Computed values

Crystal & Space group & Case & Functional & Remark & Result & experiment \\
\hline
high-temperature tetragonal niobyl phosphate & - & - & HSE06 & - & volume per atom 12.2 Å^3/atom & NbO(PO4) (P4/n): volume = 11.97 Å³/atom (298 K, diffraction) \\
PtTe & R$\bar{3}$m & - & rev-vdW-DF2 & - & heat of formation -0.32 eV atom⁻¹ & - \\
Be$_2$Si$_2$AsP$_3$ & C2 & - & r2SCANh & - & static dielectric constant ε$_0$ 9.6 & - \\
stranskiite (CuZn$_2$(AsO$_4$)$_2$) & - & - & r2SCAN+U with independent particles and r2SCAN+U's gap, where absorption reaches 1 per μm & - & optical absorption edge taken at α = 1 μm⁻¹ 2.48 eV & - \\
SmBiTe3 & R3m & - & r2SCAN+D4 & - & bulk modulus 26 GPa & - \\
NaMgBO$_3$ & C2/c & - & r2SCAN+rVV10 & - & magnetic moment per atom 0.00 μB per atom & - \\
Li$_3$As (lithium arsenide) & P6$_3$/mmc & - & perturbation theory (r2SCAN) & - & optical dielectric constant (AMSET input) 6.5 & - \\
Ti6ON2 & P-31m & - & isotropic Eliashberg theory in r2SCAN & - & superconducting T$_c$ within the isotropic approximation to Eliashberg theory 0.9 K & - \\
ZnAl$_2$GeN$_4$ & I$\bar{4}$2m & - & HSEsol & - & electronic contribution to the dielectric constant 4.66; lowest zone-center optical phonon frequency 200 cm-1; maximum phonon frequency ω$_{max}$ at Γ (with NAC) 883 cm-1 & - \\
Cu$_3$PSe$_2$S$_2$ & C2 & - & r2SCAN & - & density 4.92 g/cm³; energy above the convex hull of competing phases 12 meV per atom; E$_{coh}$ per atom 3.53 eV atom⁻¹ & - \\
CsCoP & P4/nmm & - & r2SCAN+rVV10 & - & volume per atom 28.5 Å^3/atom & - \\
Sc$_2$SnSb(010) surface & Cmcm & - & r2SCAN & - & WF 4.29 eV & - \\
Sr$_2$Ca$_6$Ir & Fm$\bar{3}$m & - & r2SCAN & - & heat of formation -0.14 eV atom⁻¹ & - \\
Co$_2$Ge (dicobalt germanide) & Pnma & - & r2SCAN & - & middle principal plasma frequency normalised by the highest 0.85; flat-surface absorptance averaged over the solar spectrum 42 %; light transmittance τ$_v$ of a layer of thickness 10 nm under daylight illumination 24.5 %; plasmonic quality factor −ε$_1$/ε$_2$ at 555 nm 0.13; R(555 nm) 55 %; absolute reflectance anisotropy between polarizations at 555 nm 3 points & - \\
LuVO3 & Pnma & - & r2SCAN+U & without LO-TO splitting & highest-frequency Γ mode without LO–TO splitting 658 cm-1 & - \\
ScAu$_2$In & Fm$\bar{3}$m & - & r2SCAN & - & shear elastic modulus 25 GPa; E-modulus 71 GPa & - \\
Ba$_4$Sc$_3$O$_{10}$ & I4/mmm & - & r2SCAN & - & bulk modulus 111 GPa & - \\
InGa$_2$N$_3$ & Cmc2$_1$ & - & r2SCAN+rVV10 & - & heat of formation -0.52 eV atom⁻¹ & - \\
Sc$_5$Rh(101) surface & C2/m & - & r2SCAN & - & surface energy γ 1.17 J/m^2 & - \\
AlSiCN & P3m1 & - & a photodiode's simulation (drift-diffusion, with HSE06's gap and AMSET on r2SCAN's bands) & - & bandwidth-efficiency product (BEP) 0.00 GHz; quantum efficiency at a wavelength of 405 nm 0.00 % & - \\
Ca$_3$Ga$_2$N$_4$ & C2/c & - & r2SCAN & - & LTC in the direction of easiest heat flow at room temperature from the phonon Boltzmann equation at the r2SCAN level 5.76 W m⁻¹ K⁻¹ & - \\
chromium aluminum carbide MAX phase & P6$_3$/mmc & wavelength: 633, thickness: 10 & PBEsol, for the best-conducting or the mean polarisation & above a zero of ε1 at 1.64 eV that is too damped to count & energy of the first plasmon for the polarisation of highest conductivity or averaged over polarisations 14.65 eV & - \\
K2GeSe3 & P-1 & (210) surface & r2SCAN+rVV10 & - & surface energy γ 0.25 J/m^2 & - \\
CsScW$_2$O$_8$ & P$\bar{3}$m1 & - & r2SCAN & - & volume per atom 20.1 Å^3/atom & - \\